According to PET-OMat-S (machine-learned potential), Ti₄C₂SSe (No. 187) has a V/N of 13.0 Å³ per atom.
According to r2SCAN meta-GGA, CoCuAu₂In₂ (No. 12) has a V/N of 18.7 Å³ per atom.
At the r2SCAN meta-GGA level, Nb₃Co (No. 223) shows a V/N of 16.1 Å³ per atom.
At the PET-MAD-S 1.6 (machine-learned potential) level, Sc₄Pb₅Ge₃ (No. 8) shows a V/N of 23.3 Å³ per atom.
At the r2SCAN+rVV10 level, TlCuS (P4/nmm) shows a V/N of 20.5 Å³ per atom.
At the DFT-LDA level, Tl₂MnCl₆ (No. 225) shows a V/N of 22.3 Å³ per atom.
At the PET-OMat-S (machine-learned potential) level, Hf₆CrPb₂ (No. 189) shows a V/N of 21.8 Å³ per atom.
At the r2SCAN meta-GGA level, Al2O3 (Cmc21) shows a V/N of 13.1 Å³ per atom. In the lab, Al2O3 (R-3c) shows a volume of 8.47 Å³/atom (300 K, diffraction).
At the r2SCAN+D3(BJ)-ATM level, Ga4BNP4 (Cm) shows a V/N of 16.3 Å³ per atom.
At the DFT (PBEsol) level, Ag₃Cu₂ (No. 129) shows a V/N of 14.5 Å³ per atom.
According to HSE06 hybrid DFT, Ta₃TiCu₆Ga₂ (No. 8) has a V/N of 14.6 Å³ per atom.
At the PET-OMat-S (machine-learned potential) level, Li₃CeAs₂ (No. 164) shows a V/N of 18.6 Å³ per atom.
At the DFT (PBEsol) level, PtCu₃ (No. 69) shows a V/N of 12.4 Å³ per atom.
At the PET-OMat-S (machine-learned potential) level, VAu (No. 11) shows a V/N of 15.8 Å³ per atom.
According to SevenNet-l3i5 (machine-learned potential), CaRhFeP₂ (No. 22) has a V/N of 15.0 Å³ per atom.
At the DFT (PBEsol) level, HfV3In2C2 (P3m1) shows a V/N of 14.0 Å³ per atom.
According to r2SCAN-L, MgAl₂HfO₆ (No. 146) has a V/N of 9.7 Å³ per atom.
At the DFT (PBEsol) level, Ba₅RhAu₂ (No. 55) shows a V/N of 35.0 Å³ per atom.
According to EAM (force field), ordered TaW₀.₅Mo₀.₅ (No. 123) has a V/N of 16.7 Å³ per atom.
At the Stillinger-Weber (force field) level, Hg₂Zn₃Se₄Te (No. 8) shows a V/N of 25.9 Å³ per atom.
According to MEAM (force field), Mn8Co (I4/mmm) (remark: not the ground state) has a V/N of 12.2 Å³ per atom.
At the r2SCAN meta-GGA level, Hf₁₀ZrTiSn₄Ge₂ (No. 44) shows a V/N of 20.9 Å³ per atom.
At the Stillinger-Weber (force field) level, Cd₂Zn₃HgS₅Te (No. 1) shows a V/N of 23.6 Å³ per atom.
At the MACE-MPA-0 (machine-learned potential) level, AuAlSe2 (C2/m) shows a V/N of 23.5 Å³ per atom.
According to r2SCAN meta-GGA, RuNi₄Al₅ (No. 123) has a V/N of 12.1 Å³ per atom.
At the r2SCAN meta-GGA level, Ru₃Ir (No. 187) shows a V/N of 13.7 Å³ per atom.
At the MACE-MPA-0 (machine-learned potential) level, MgHfTiAg (No. 35) shows a V/N of 19.7 Å³ per atom.
According to MACE-MPA-0 (machine-learned potential), L10 PtHg has a V/N of 18.1 Å³ per atom. Measurements on it find a volume of 16.88 Å³/atom (diffraction).
At the PET-OMat-S (machine-learned potential) level, NbAu₂Ag (No. 123) shows a V/N of 17.8 Å³ per atom.
At the HSE06 hybrid DFT level, Hf6CuTe2 (P-62m) shows a V/N of 20.7 Å³ per atom.
At the DFT (PBEsol) level, Ca₄In₃ (No. 148) shows a V/N of 28.5 Å³ per atom.
According to DFT (PBEsol), LaOH (F-43m) has a V/N of 14.8 Å³ per atom.